Computed values

monoclinic Al3In3Ga2P2As6 in Pm; PET-OMat-S (machine-learned potential); formation energy per atom: -0.35 eV atom⁻¹
Mo4Se7S, neutral Mo vacancy (V_Mo) (next to 6 Se) in a sheet, 36-atom host supercell; DFT-HSE06; theoretical max. energy gap near E_F: 0.807 eV; theoretical E_LUMO − E_HOMO: 0.475 eV; maximum atom-resolved spin moment: 0.264 Bohr magnetons
rutile GeO2(100) surface, film thickness 6.7 Å; PBE+D3(BJ) (remark: doubtful: it includes the strain energy of another functional's geometry); surface energy per unit area: 1.16 J/m2
pyrite-type PdSe2(111) surface, film thickness 3.7 Å; DFT-PBE; mean density of states in a window of roughly ±0.2 eV centred on E_F: 0.565 states/eV per atom
GaAlNP in P3m1, O substituting for N (next to 4 Ga), under +0.8% of biaxial strain in the (0001) plane, 25% O; DFT-PBE; theoretical E_LUMO − E_HOMO: 0.000 eV
monoclinic TiSiN2O(010) surface in Cc, film thickness 5.8 Å; DFT-HSE06; theoretical band gap: 3.14 eV
1T-TiSe2, freestanding sheet, layer count 3; PBE+D3(BJ); energy of cleavage: 0.61 J/m2
monoclinic ScInN2 in P2/m; SevenNet-l3i5 (machine-learned potential); formation energy per atom: -0.81 eV atom⁻¹
monoclinic BiSb5Te9 in Cm, freestanding sheet, layer count 2; vdW-DF-cx; theoretical minimum direct band gap: 0.562 eV
hcp Mg(0001) surface, film thickness 7.7 Å; rSCAN; theoretical band gap: 0.00 eV; vs measured: bulk Mg (hex, P63/mmc): band gap = 0 eV (a metal, no gap)
chalcopyrite CuInSe2 in I-42d, (110) surface, 6.1 Å film; DFT-PBE (remark: doubtful: it includes the strain energy of another functional's geometry); surface energy per unit area: 0.38 J/m2
monoclinic GaAlO3 in Cm, Pb-on-Al substitution (Pb_Al) (4-fold site), 16.7% Pb-doped; DFT-PBE; theoretical max. energy gap near E_F: 1.121 eV; theoretical E_LUMO − E_HOMO: 0.000 eV; vs measured: GaAlO3 (alloy, R-3c): band gap = 6.45 eV (film, XPS energy-loss onset)
tetragonal HfZrO4 in P-4m2, (001) biaxial strain, ε_∥ = -1%; HSE06@PBE; theoretical max. energy gap near E_F: 6.346 eV; theoretical E_LUMO − E_HOMO: 6.346 eV
orthorhombic MgSn3O4 in Amm2, freestanding sheet, layer count 2; PBE+D3(BJ) (remark: doubtful); ionization energy: 4.95 eV
HfTi2V2N5 in Immm; DFT-PBEsol; cell volume per atom: 9.5 Å³ per atom
monoclinic Sc6AlInN8 in Cm; DFT-PBEsol; hole effective mass m_h* harmonically averaged over directions: 0.423 m_e; ΔE_mix vs. C2/m Sc3InN4 and C2/m Sc3AlN4: -0.574 meV atom⁻¹
orthorhombic Ti in Cmmm, Hf at a substitutional site (Hf_Ti) (14-fold site), (10-10)-oriented, in-plane biaxial strain of +3%, 1 of 36 sites doped; DFT-PBE; substitutional energy: -0.07 eV
PbZnS2 in R3m, (11-20) surface, 3.9 Å film; HSE06@PBE; theoretical band gap: 2.88 eV
CoNiAs2 in Pnnm, (001) surface, 5.4 Å film; PET-OMat-S (machine-learned potential); surface energy per unit area: 1.11 J/m2
monoclinic Al5CuNi4 in C2/m; SevenNet-0 (machine-learned potential); B_0: 134 GPa
tetragonal Ti2Ru2IrRhAl2 in I4mm; DFT-r2SCAN; formation energy per atom: -1.00 eV atom⁻¹
tetragonal TiMoN(110) surface in I4_1md, film thickness 5.9 Å; DFT-PBEsol; surface energy per unit area: 2.96 J/m2
orthorhombic Sr2Ca2Sb2O in Imm2, neutral Sr vacancy (V_Sr) (10-fold site), 35-atom host supercell; DFT-PBEsol; avg. 1NN radial relaxation around the defect (+ outward, − inward): 0.017 Å; largest atomic shift in the host crystal: 0.143 Å
rhombohedral MgTiNi2Bi2 in R3m; DFT-PBEsol; minimum optical phonon frequency ω_min at the Γ point (imaginary modes negative): 77.19 cm⁻¹